Simulation summary

Rh3Si2 (rhodium silicide) [P-3m1], (0001) biaxial strain, ε_∥ = +2%, ε_⊥ = 0 by WC => DOS within ~0.2 eV of E_F 0.255 states/eV per atom
CuInO3 (copper indium oxide) [R3m] by DFT (r2SCAN) (remark: doubtful: it includes the strain energy of another functional's geometry) => heat of formation -1.18 eV per atom
intermetallic PdAu [R-3m], uniaxially strained by -1.2% along [1-100] by DFT-PBEsol => mean atomic volume 15.7 Å3/atom
rhombohedral V2O3, (0001) biaxial strain, ε_∥ = +1.5%, ε_⊥ = 0 by SevenNet-0 (machine-learned potential) (remark: doubtful: it relaxed to a cell whose proportions differ from the given one's by over 8%) => strain energy 5.814 meV/atom, average in-plane normal stress (+ tensile, − compressive) 5.607 GPa
NbReS4 (niobium rhenium sulfide), 2D sheet, under an in-plane biaxial strain of +2.4% by DFT-PBEsol => reciprocal of the direction-averaged inverse hole effective mass 1.655 m_0, strain energy 16.05 meV/atom, mean in-plane stress (σ_xx + σ_yy)/2 (negative in compression) 3.673 N/m
CuSnO3 (copper tin oxide) [C2/m] by rSCAN => net magnetization 0.20 Bohr magnetons per atom
Ruddlesden-Popper ZrSr2O4, uniaxially strained by -0.8% along [001] by DFT-PBEsol => theoretical bandgap 3.13 eV
paratellurite (TeO2) by HSE06@PBE => theoretical bandgap 3.99 eV; vs lab value: optical gap 3.75 eV (α)
Cd2BiCl [R3m] by RPBE => heat of formation -0.31 eV per atom
ordered Sn0.75Ge0.25 [C2/m], uniaxially strained by +1.5% along [100] by DFT-PBEsol => unit-cell edge length a 11.55 Å, b-axis length 11.12 Å, c 3.105 Å, D_calc 7.138 g/cm³, mean nearest-neighbour distance 2.824 Å, shortest bond length from Sn to its first coordination sphere 2.844 Å
Fe2Zr2AsI [R3m] by MACE-MPA-0 (machine-learned potential) => compression modulus 139 GPa
alpha-InCuSe2 by PET-OMat-S (machine-learned potential) => mean atomic volume 25.4 Å3/atom; vs lab value: volume 24.29 Å³/atom (diffraction)
HfWTi2Si4 (hafnium tungsten titanium silicide) [Pm], uniaxially strained by +2% along [010] by PET-OMAD-S (machine-learned potential) => strain energy 3.565 meV/atom, uniaxial stress σ (positive in tension) 3.525 GPa
ordered TiS0.5Se1.5 [P3m1] by PBE+D3(BJ) => mean atomic volume 20.4 Å3/atom
SnZrNb2S8 (tin zirconium niobium sulfide) [P3m1], biaxially strained by -1.6% in the (0001) plane by r2SCAN+D3(BJ)+SOC => theoretical bandgap 0.00 eV
RuCoIr2Si8 [P2/m] by DFT (LDA) => D_calc 7.504 g/cm³, mean nearest-neighbour distance 2.332 Å, unit-cell edge length a 6.881 Å, b-axis length 3.829 Å, c 6.899 Å, β angle of the conventional unit cell 110.6 degrees
Pt2Ge (platinum germanide) [Pnma] by vdW-DF-cx => DOS within ~0.4 eV of E_F 0.242 states/eV per atom
ZrSe2 (zirconium selenide), 2D sheet by HSE06@PBE => ionization potential (IP) 5.94 eV
Li2TaNbO6 [R3] by AM05 => theoretical minimum vertical band gap 3.549 eV
ZnGeO3 [C2/c] by DFT-PBE => heat of formation -1.55 eV per atom
InGaTe3 (indium gallium telluride) [Cc] by DFT-PBE => theoretical minimum vertical band gap 0.879 eV
rutile HfO2 by DFT-PBEsol => D_calc 9.455 g/cm³, mean nearest-neighbour distance 2.075 Å, unit-cell edge length a 4.807 Å, c 3.199 Å, shortest interatomic distance involving Hf 2.075 Å; vs lab value: HfO2 (phase not stated): density 10.1 g/cm³
Ni2HgSi (nickel mercury silicide) [P4/mmm], 12 GPa by DFT-PBE => DOS within ~0.2 eV of E_F 0.335 states/eV per atom, mean Fermi speed 6.421 10⁵ m/s
Ta2PtP3F3 [Cm] by PET-MAD-S 1.6 (machine-learned potential) (remark: doubtful: it includes the strain energy of another functional's geometry) => heat of formation -1.29 eV per atom
Cu6Ir3Pt [P-6m2] by DFT-PBEsol => mean atomic volume 12.9 Å3/atom
ScGa3Al2As6 [P3m1] by PBE+SOC => theoretical bandgap 0.78 eV
WCrB8 (tungsten chromium boride) [C2/m], biaxially strained by +2.4% in the (010) plane by DFT-PBEsol => longest center-to-vertex distance in the B coordination polyhedron 2.329 Å, out-of-plane strain normal to (010) -1.014 %
SnPbGe2Se4 [Pm], +1.5% biaxial strain in the (001) plane by DFT (LDA) => theoretical minimum vertical band gap 0.656 eV
ordered W0.5Mo0.5S2 [P-6m2], uniaxially strained by +1% along [1-100] by GW (G0W0@PBE) => theoretical bandgap 1.28 eV; vs lab value: unstrained W0.5Mo0.5S2 (alloy, P63/mmc): band gap 1.4 eV (photoluminescence at ambient conditions)
Mg3SeTe2 [P-6m2] by MACE-MPA-0 (machine-learned potential) => mean atomic volume 25.0 Å3/atom
ZrIr3B2 [P6/mmm] by SevenNet-l3i5 (machine-learned potential) => compression modulus 276 GPa
Hf2ZrTiS8 [I-4] by DFT-PBEsol => heat of formation -1.33 eV per atom